Computed values

At the PBEsol level, a (101)-oriented MgSc5Zn4 surface (P4/mmm, no. 123) (9.7 Å thick) shows a vacuum work function of 3.66 eV.
At the r2SCAN level, delta-Pd2Al3 (P-3m1, no. 164) shows a density of states within about 0.4 eV of the Fermi energy of 0.221 states/eV per atom.
According to HSE06, a neutral Cu vacancy (site 3 of 5) in PtCu5 (Cm) (36-atom cell) has a density of states within about 0.4 eV of the Fermi energy of 0.272 states/eV per atom.
According to PBEsol, Fe2Pd2Ni3Pt3 (P1, no. 1) has a calculated band gap of 0.00 eV.
At the PBEsol level, a (100)-oriented BaFeP surface (P4/nmm, no. 129) (13.3 Å thick) shows a vacuum work function of 2.75 eV.
According to PET-OMat-S (machine-learned potential), Ni3AlAg2Cu9 (Cm, no. 8) has a polycrystalline shear modulus in the Voigt-Reuss-Hill approximation of 44.01 GPa, a Young's modulus (Voigt–Reuss–Hill average) of 119.4 GPa, a Γ-point frequency of the computational cell's topmost phonon branch of 315.4 cm⁻¹, a mixing enthalpy with respect to R3m NiAgCu3 and R3m NiAlCu3 of -25.07 meV per atom, a polycrystalline Poisson's ratio ν (Hill average) of 0.357 and a longitudinal sound speed in the polycrystalline material of 4.762 km s⁻¹.
At the TPSSh level, Ga8P7As (Fmm2, no. 42) shows a calculated maximum bandgap in the neighbourhood of the Fermi energy of 2.100 eV and a calculated energy gap between occupied and unoccupied states of 2.100 eV.
According to HSE06, a (010)-oriented Pd2Ni3GeSi3 surface (Amm2, no. 38) (10.7 Å thick) has a density of states within about 0.2 eV of the Fermi energy of 0.265 states/eV per atom.
When Na3Ce2C4O12F (P63/mmc) is measured, a = 5.061, c = 22.82 Å (diffraction). At the PBEsol level, lukechangite Na3Ce2C4O12F shows an a-axis lattice constant of 5.059 Å, a unit cell dimension c of 22.55 Å, a calculated density of 4.043 g/cm^3, a mean nearest-neighbour distance of 1.598 Å and a mean separation ⟨d⟩ between sodium and its 6 closest neighbors of 2.529 Å.
According to r²SCAN+D3(BJ), a freestanding sheet of Hf3VS2Se6 (Cm, no. 8) (1-layer slab) has an enthalpy of formation of -1.33 eV per atom.
In the lab, ZnBr2 (I41/acd) shows a formation enthalpy of -328.7 kJ/mol, or -1.136 eV/atom (298 K). According to PBEsol, zinc bromide (I-42d, no. 122) has an enthalpy of formation of -1.01 eV per atom.
At the r2SCAN level, Sn substituting for Te in stannite Cu2HgSiTe4 (I-42m) (1 in 16) shows a ΔE_sub of 1.51 eV.
At the AM05 level, Au substituting for Ni (12-fold site) in LaNi6Cu6 (C2/m) (1 in 12) (remark: doubtful: it includes the strain energy of another functional's geometry) shows a ΔE_sub of -0.09 eV.
According to PBEsol, substitutional Pb on the In site (6-fold site) in a sheet of In3Se4 (1 out of 12) has a vacuum work function of 5.10 eV.
At the PBEsol level, a (100)-oriented TmFe2Si2 surface (I4/mmm, no. 139) (3.9 Å thick) shows a vacuum work function of 4.20 eV.
At the r2SCAN level, the neutral Al vacancy (next to 5 As) in GaAl5N3As3 (P1, no. 1) (24-atom supercell) shows an average displacement of first-nearest-neighbor atoms away from the defect site of -0.085 Å and a maximum host-atom displacement of 0.430 Å.